We ran SevenNet-0 (machine-learned potential) on a 2D sheet of ZrSnSe4 (+2.4% in-plane uniaxial strain perpendicular to the shortest lattice vector) and found that its E_strained − E_unstrained is 2.207 meV per atom and its 2D uniaxial stress σ (positive in tension) is 0.696 N/m.
We ran PBE on ordered InGa0.5Al0.5O3 (R3) and found that its ΔEf is -1.91 eV per atom.
When ordered In0.5Ga0.5N (P3m1) is calculated with PBEsol+SOC, the directional harmonic mean hole mass ⟨1/mh*⟩⁻¹ is 0.140 mₑ.
We ran r²SCAN on ZrTiO4 (P2/c) and found that its electron effective mass m* is 0.76 mₑ.
We ran SevenNet-l3i5 (machine-learned potential) on Nb3Co3GeSi2 (P-6) (remark: without LO-TO splitting) and found that its highest Γ-point phonon frequency is 429 cm-1.
When rock-salt VO is calculated with PBEsol, the density of states within about 0.2 eV of the Fermi energy is 1.145 states/eV per atom and the average Fermi velocity is 4.472 10⁵ m/s.
We ran LDA on TiSi (Cmmm) (+4.5% biaxial strain in (001), no Poisson relaxation) and found that its density of states within about 0.2 eV of the Fermi energy is 0.622 states/eV per atom, its E_strained − E_unstrained is 47.66 meV per atom and its mean in-plane stress σ∥ (positive = tensile) is 11.27 GPa.
We ran r²SCAN on cubic perovskite KNbO3 and found that its electron effective mass m* is 0.41 mₑ.
We ran r²SCAN on ordered TiGe0.5Si0.5O4 (C2/m) and found that its ΔEf is -2.84 eV per atom.
We ran PBEsol on PdCoO2 delafossite and found that its lattice parameter a is 2.813 angstrom, its c lattice constant is 17.63 angstrom, its density is 8.133 g/cm^3 and its average nearest-neighbor distance is 1.909 angstrom. In the lab, PdCoO2 (R-3m) shows a = 2.83, c = 17.743 Å (delafossite).
We ran PET-OMat-S (machine-learned potential) on CGeSi14 (P-4m2) (remark: without LO-TO splitting) and found that its highest Γ-point phonon frequency is 612 cm-1.
We ran PBE on ordered Mg0.5Cd0.5S0.5Se0.5 (P3m1) ((10-10)-plane biaxial strain: -2.4%) (remark: without LO-TO splitting) and found that its highest Γ-point phonon frequency is 305 cm-1.
We ran LDA on ZrTa2NbN4 (P2/m) (remark: doubtful: it includes the strain energy of another functional's geometry) and found that its ΔEf is -1.57 eV per atom.
When GaB3N2P2 (Pmm2) (P = 2 GPa) is calculated with rVV10, the electron effective mass m* is 0.48 mₑ.
We ran PBE on LiAlSn2Sb4 (I-4) (P = 3 GPa) and found that its average volume per atom is 30.8 Å3/atom.
We ran PBEsol on beta-Ga2O3 (C2/m) (+1% uniaxial strain along [010]) and found that its average volume per atom is 10.8 Å3/atom. Experiment gives unstrained Ga2O3 (C2/m) a volume of 10.44 Å³/atom (273 K, diffraction).
We ran r²SCAN on Fe2PdMn (P3m1) (remark: not the ground state) and found that its computed band gap Eg is 0.00 eV.
When hexagonal GeSb4Te7 (P-3m1) is calculated with r²SCAN+rVV10, the ΔEf is -0.12 eV per atom. As measured, GeSb4Te7 (P-3m1) has a formation enthalpy of -135.32 kJ/mol (layered tetradymite-like, 298 K, silver-saturated, extrapolated from 455-505 K, EMF of galvanic cells).
We ran r²SCAN on L10 NiPt (P4/mmm) (no spin) and found that its average volume per atom is 12.9 Å3/atom.
We ran HSE06 on trigonal Te (P3121) and found that its computed band gap Eg is 0.60 eV. Experimentally, it has a band gap of 0.33 eV (0 K).
When SbB7N8 (Amm2) is calculated with rev-vdW-DF2 (remark: doubtful), the density of states within about 0.4 eV of the Fermi energy is 0.185 states/eV per atom.
When ordered BeHf0.25Ti0.75Si (P2/m) (strained +4.5% in shear between [010] and [001]) is calculated with WC, the density of states within about 0.4 eV of the Fermi energy is 0.276 states/eV per atom.
When RbSbF6 (R-3) ((10-10)-plane biaxial strain: -2.4%) is calculated with PBE0@PBE, the computed band gap Eg is 8.31 eV.
When rutile WO2 (P42/mnm) is calculated with LDA, the lowest zone-center optical phonon frequency (negative if imaginary) is 127.5 cm-1.
When Cu3Bi2PS6 (P-3m1) is calculated with MACE-MPA-0 (machine-learned potential), the average volume per atom is 18.6 Å3/atom.
We ran PBEsol on a 2D sheet of GeSc2Te4 and found that its work function φ is 4.91 eV.
When RbMnTe2 (I-4m2) ((001)-plane biaxial strain: +3%) is calculated with LDA (remark: doubtful), the E_strained − E_unstrained is 2.332 meV per atom.
When ZrGeN2 (P4/mmm) is calculated with MACE-MPA-0 (machine-learned potential), the elastic modulus C44 is 17.02 GPa and the Poisson's ratio (Voigt–Reuss–Hill average) is 0.354.
We ran SevenNet-l3i5 (machine-learned potential) on MgInAlO4 (R3m) (+1.5% strain along [0001], no Poisson relaxation) and found that its E_strained − E_unstrained is 1.952 meV per atom and its stress along the uniaxial loading direction (positive for tension) is 3.594 GPa.
We ran MACE-MPA-0 (machine-learned potential) on polar orthorhombic ZrO2 and found that its energy relative to the fluorite phase is -51.49 meV per atom.
We ran PBEsol on a sheet of SnHfS2Se2 (remark: doubtful) and found that its work function φ is 5.82 eV.
We ran PBEsol+SOC on fluorite-type CoSi2 (Fm-3m) and found that its density of states within about 0.2 eV of the Fermi energy is 0.339 states/eV per atom and its average Fermi velocity is 7.593 10⁵ m/s.